PET-OMat-S (machine-learned potential) predicts that VNbC2 (P-6m2) has a bulk modulus of 284 GPa. PBE predicts that Sn2ZrTiO6 (Amm2) (+1.5% biaxial strain in the (001) plane) has a strain-induced change in total energy of 4.469 meV atom⁻¹ and a mean in-plane stress σ<sub>∥</sub> (positive = tensile) of 3.514 GPa. PBE gives trigonal VCuS<sub>2</sub> (P-3m1) (remark: not the ground state) a density of states within about 0.2 eV of the Fermi energy of 0.967 states/eV per atom, an average v<sub>F</sub> of 1.275 10⁵ m/s, a spin polarization near the Fermi level of 91.93 % and a largest local spin magnetic moment μ<sub>spin</sub> of 1.667 Bohr magnetons. GFN1-xTB (tight binding) predicts that monoclinic PbSn<sub>3</sub>Ge<sub>4</sub>Si<sub>4</sub> (Cm) (-1% [010] uniaxial strain) has a cell volume per atom of 26.4 A^3/atom. BLYP+D3(BJ) predicts that rhombohedral GaAl<sub>2</sub>InO<sub>6</sub> (R3) (remark: doubtful) has a harmonic mean of the directional hole effective masses of 1.747 m_0. PBEsol predicts that tetragonal Ru<sub>2</sub>NbTa (P4mm) (at a pressure of 2 GPa) has a unit cell dimension a of 3.022 angstrom, a lattice parameter c of 27.07 angstrom, a ρ<sub>calc</sub> of 12.79 g/cc, an average nearest-neighbor distance ⟨d<sub>NN</sub>⟩ of 2.682 angstrom, a shortest Ta–X distance (X in the first shell) of 2.634 angstrom and a longest Ta–neighbour distance in the first coordination sphere of 3.389 angstrom. MACE-MPA-0 (machine-learned potential) predicts that SnSi2O6 (C2) (-1.2% biaxial strain in the (010) plane) has a cell volume per atom of 14.6 A^3/atom. LDA gives tetragonal FeCo<sub>2</sub>CSn (P4/mmm) (+3.38% shear, axes [001] and [110]) a net magnetic moment μ of 0.00 μB/atom. PET-OMAD-S (machine-learned potential) gives rhombohedral NbTaLi<sub>2</sub>O<sub>6</sub> (R3) (under biaxial strain of +2.25% in the (11-20) plane) a strain-induced change in total energy of 8.274 meV atom⁻¹ and a mean in-plane stress σ<sub>∥</sub> (positive = tensile) of 5.315 GPa. r2SCAN gives trigonal Cd<sub>4</sub>SSe<sub>2</sub>Te (P3m1) (under biaxial strain of +0.5% in the (0001) plane) a strain-induced change in total energy of 0.229 meV atom⁻¹ and a mean in-plane stress σ<sub>∥</sub> (positive = tensile) of 0.392 GPa. LDA predicts that Ti3Cu2Al (Pmmn) (+0.8% uniaxial strain along [010]) has a calculated band gap E<sub>g</sub> of 0.00 eV. PET-MAD-S 1.6 (machine-learned potential) gives δ′-Al<sub>3</sub>Li (Pm-3m) a cell volume per atom of 16.0 A^3/atom. PBEsol predicts that galena (PbS) (Fm-3m) has a cell volume per atom of 25.7 A^3/atom. In experiments on it, the volume is 25.98 Å³/atom (200 K, diffraction). LDA predicts that orthorhombic Ti<sub>2</sub>ZrPb<sub>3</sub>O<sub>9</sub> (Pmm2) (ε<sub>biax</sub> = +3% in the (100) plane, all other strains zero) (remark: doubtful) has an electron effective mass m* of 1.12 m_0. PBE+D3(BJ) predicts that trigonal Mo<sub>2</sub>SSe<sub>3</sub> (P-3m1) has a softest optical mode frequency at q = 0 (negative if unstable) of 21.05 cm^-1. PBE gives orthorhombic Sn<sub>2</sub>BiKO<sub>6</sub> (Amm2) (+2% strain along [010], no Poisson relaxation) an electron effective mass m* of 0.32 m_0. r2SCAN+D3(BJ) predicts that HfTaSi2O8 (C2/m) has a density of states within about 0.4 eV of the Fermi energy of 0.085 states/eV per atom. PBEsol predicts that orthorhombic Na<sub>3</sub>SbAs<sub>2</sub>Br<sub>2</sub> (Fmm2) has a cell volume per atom of 25.7 A^3/atom. PBEsol gives TaNbC2 (R-3m) a density of states within about 0.2 eV of the Fermi energy of 0.335 states/eV per atom and an average v<sub>F</sub> of 7.526 10⁵ m/s. PBEsol predicts that trigonal Sn<sub>2</sub>ZrBa<sub>3</sub>O<sub>9</sub> (P-3m1) has a bulk modulus of 156 GPa. PBE predicts that monoclinic AlGaN<sub>2</sub> (Cm) (Cm chemical order, 56% hetero-pairs) has an E<sub>f</sub> of -0.93 eV/atom. r2SCAN predicts that monoclinic AlScIn<sub>2</sub>N<sub>4</sub> (Cm) has a cell volume per atom of 13.9 A^3/atom. PBEsol predicts that a 2D sheet of Ta<sub>3</sub>SeS<sub>5</sub> has an average nearest-neighbor distance ⟨d<sub>NN</sub>⟩ of 2.468 angstrom, a thickness t measured between outermost atomic centres of 3.229 angstrom, a unit cell dimension a of 5.796 angstrom and an average of the 6 shortest interatomic distances from the Ta site of 2.480 angstrom. PET-OMat-S (machine-learned potential) predicts that tetragonal Ni<sub>2</sub>Co<sub>3</sub>Fe<sub>5</sub> (P4/mmm) has a cell volume per atom of 11.5 A^3/atom.